Simulation summary

Crystal & Space group & Functional & Net moment [μB per atom] & experiment \\
\hline
mullite-type Bi2Fe4O9 & - & r2SCAN+U & 0.00 & - \\
Ba2EuSbO6 & Fm-3m & r2SCAN meta-GGA & 0.60 & - \\
Eu2CdAs2 & #36 & r2SCAN+rVV10 & 2.80 & - \\
Sr2CoIrO6 & #2 & r2SCAN+U & 0.00 & - \\
α-GdB3O6 & - & r2SCAN meta-GGA & 0.70 & - \\
hexagonal delafossite AgFeO2 & - & r2SCAN+U & 0.00 & - \\
Cr2As & P-62m & r2SCAN meta-GGA & 0.27 & - \\
Sc3P2 & Pnma & r2SCAN meta-GGA & 0.17 & - \\
KCrS2 & #166 & r2SCAN meta-GGA & 0.75 & - \\
RuO(PO4) & C2/c & r2SCAN meta-GGA & 0.00 & - \\
Ti7P4 & C2/m & r2SCAN meta-GGA & 0.04 & - \\
PdAuF5 & #2 & r2SCAN meta-GGA & 0.00 & - \\
AlVSbO6 & #102 & r2SCAN+U & 0.00 & - \\
VPS4 & #12 & r2SCAN+rVV10 & 0.00 & - \\
CaFe2P2 & #139 & r2SCAN meta-GGA & 0.00 & - \\
B19 TiAu martensite & - & r2SCAN meta-GGA & 0.00 & - \\
MnGeO3 & #15 & r2SCAN+U & 0.00 & - \\
LiOsF6 & R-3 & r2SCAN meta-GGA & 0.00 & - \\
CuMg(SO4)2 & #14 & r2SCAN meta-GGA & 0.00 & - \\
α-Fe2O3 & R-3c & r2SCAN+U & 0.00 & saturation moment per atom = 0.002 μB (α (hematite), in a saturating field, along perpendicular to [111], weak ferromagnetic moment of canted antiferromagnet) \\
Mo2O5 & Pmmn & r2SCAN+U+rVV10 & 0.00 & - \\
Ca5V3O12(O2) & #176 & r2SCAN meta-GGA & 0.05 & - \\
CoRe2O8 & #164 & r2SCAN+U+rVV10 & 0.27 & saturation moment per atom = 0.1818 μB (powder, 2 K, VSM M-H curve to 9 T) \\
Ba3NiNb2O9 & #164 & r2SCAN+U & 0.00 & saturation moment per atom = 0.1467 μB (polycrystal, in a saturating field, 1.4 K, high-field DC magnetization) \\
Sc2HfN2 & #166 & r2SCAN meta-GGA & 0.00 & - \\
Cs6Fe2O5 & C2/m & r2SCAN+U+rVV10 & 0.00 & - \\
Ni(BF4)F & #15 & r2SCAN+U & 0.00 & - \\
Sr3Ti2VO9 & C2/m & r2SCAN+U & 0.00 & - \\
CuMgCoO4 & #74 & r2SCAN+U & 0.00 & - \\
Cu3(SeO3)2Cl2 & #12 & r2SCAN+rVV10 & 0.00 & - \\
MnAs2O4 & #135 & r2SCAN+U & 0.00 & - \\
Al2V4O9 & #15 & r2SCAN+U & 0.00 & - \\